Simulation summary

Q: What does r2SCAN give for the (010) surface of orthorhombic ordered TaW$_{0.5}$Mo$_{1.5}$ (Amm2, orthorhombic) (thickness t = 6.9 Å)?
A: The calculated band gap is 0.00 eV.

Q: What does revPBE give for the (11$\bar{2}$0) surface of trigonal ordered CdSe$_{0.5}$Te$_{0.5}$ (P3m1, trigonal) (thickness t = 9.1 Å)?
A: The calculated band gap is 1.55 eV.

Q: What does revPBE give for cubic Bi$_{7}$Si (Pm$\bar{3}$m, cubic)?
A: The calculated band gap is 0.00 eV.

Task: estimate the LDA result for marcasite FeS$_{2}$.
Answer: calculated band gap 0.73 eV

Task: estimate the r2SCAN result for AuCuSn2 (Imm2).
Answer: calculated band gap 0.00 eV

Task: estimate the PBEsol result for the (11$\bar{2}$0) surface of rhombohedral ordered In$_{0.6}$Ga$_{0.4}$P$_{0.4}$As$_{0.6}$ (R3m, rhombohedral) (thickness t = 4.1 Å).
Answer: calculated band gap 1.60 eV

Q: What does MS2 give for monoclinic PbGeSi$_{4}$C$_{4}$Sn$_{2}$ (Cm, monoclinic)?
A: The calculated band gap is 0.00 eV.

Task: estimate the LDA result for the (100) surface of tetragonal LiMnAs (P4/nmm, tetragonal) (thickness t = 3.8 Å) (remark: not the ground state).
Answer: calculated band gap 0.00 eV

As measured, InN (wurtzite, P63mc) has a band gap of 0.7 eV (298 K, approximate).
Q: What does r²SCAN+D3(BJ) give for rock-salt InN (Fm-3m)?
A: The calculated band gap is 0.49 eV.

Task: estimate the LDA result for a (110) film of GaCo (thickness: approx. 12 Å).
Answer: calculated band gap 0.00 eV

Task: estimate the HSE06 result for cubic ordered Sn$_{0.125}$Si$_{0.375}$Ge$_{0.5}$ (P$\bar{4}$3m, cubic).
Answer: calculated band gap 0.74 eV

Task: estimate the LDA result for AuInSe2 (R3m).
Answer: calculated band gap 0.00 eV

Q: What does PBEsol give for the (100) surface of monoclinic Fe$_{2}$GaN (P2$_{1}$, monoclinic) (thickness t = 8.1 Å)?
A: The calculated band gap is 0.00 eV.

Task: estimate the r2SCAN result for a sheet of orthorhombic CdSn$_{3}$O$_{4}$ (Amm2, orthorhombic) (2 layers thick).
Answer: calculated band gap 0.70 eV

In the lab, GaS (3-layer polytype, R-3m) shows a band gap of 2.55 eV (film, room-temperature photoluminescence).
Q: What does HSE06@PBE give for GaS (R-3m)?
A: The calculated band gap is 2.24 eV.

Task: estimate the HSE06@PBE result for monoclinic HfSSe (C2/m, monoclinic).
Answer: calculated band gap 1.56 eV

Q: What does HSE06@PBE give for the (11-20) surface of MgCdZn2S4 (P3m1) (7.8 Å film)?
A: The calculated band gap is 3.52 eV.

Q: What does r2SCAN give for the (110) surface of cubic AuPdZn$_{2}$ (Fm$\bar{3}$m, cubic) (thickness t = 6.6 Å)?
A: The calculated band gap is 0.00 eV.

In the lab, bulk LiBO2 (P21/c) shows an optical gap of 7.56 eV (vacuum-UV transmission cutoff).
Q: What does rSCAN give for the (110) surface of LiBO2 (I-42d) (8.9 Å film)?
A: The calculated band gap is 6.26 eV.

When CdSe (F-43m) is measured, the band gap is 1.7 eV (sphalerite, 300 K, direct).
Q: What does PBEsol give for zinc blende CdSe?
A: The calculated band gap is 0.43 eV.

Task: estimate the HSEsol result for a sheet of WMo$_{2}$S$_{6}$.
Answer: calculated band gap 2.08 eV

Q: What does HSE06@PBE give for a sheet of HgSbS$_{3}$?
A: The calculated band gap is 2.18 eV.

Q: What does PBE0@PBE give for a sheet of AlGaTeSe?
A: The calculated band gap is 2.77 eV.

Task: estimate the HSE06@PBE result for trigonal AlB$_{2}$P$_{2}$Sb (P3m1, trigonal).
Answer: calculated band gap 1.10 eV

Q: What does HSEsol give for a (100) film of ordered RuGe$_{0.5}$Si$_{0.5}$ (approximately 10 Å thick, with Pd on the outermost Ge sites)?
A: The calculated band gap is 0.00 eV.

Task: estimate the HSE03 result for the (001) surface of orthorhombic HfPdSi (Pnma, orthorhombic) (thickness t = 15.2 Å) (remark: doubtful: the step to a band edge, which was taken from another method's bands, may not hold here).
Answer: calculated band gap 0.00 eV

Task: estimate the PBE result for tetragonal Li$_{4}$MnVCo$_{2}$P$_{4}$ (I$\bar{4}$2m, tetragonal).
Answer: calculated band gap 0.00 eV

Task: estimate the WC result for trigonal ordered InP$_{0.5}$Sb$_{0.5}$ (P3m1, trigonal).
Answer: calculated band gap 0.00 eV

Experimentally, bulk GeTe (R3m) has an optical gap of 0.8 eV (crystalline, approximate absorption edge, probably Burstein-shifted above the true gap).
Task: estimate the PBEsol result for the (100) surface of β-GeTe (thickness t = 6.0 Å) (remark: doubtful: the cells may differ in a second way, such as a distortion that only some of them made, so their differences needn't come from the stated change).
Answer: calculated band gap 0.57 eV

Task: estimate the LDA result for trigonal Mg$_{6}$S$_{3}$Te$_{2}$Se (P31m, trigonal).
Answer: calculated band gap 1.56 eV

Task: estimate the HSE06@PBE result for a sheet of 3R-MoS2 (R3m) (3 layers).
Answer: calculated band gap 1.51 eV

Task: estimate the PBE0 result for tetragonal ordered Mg$_{0.5}$Cd$_{0.5}$SiAs$_{2}$ (I$\bar{4}$, tetragonal).
Answer: calculated band gap 2.55 eV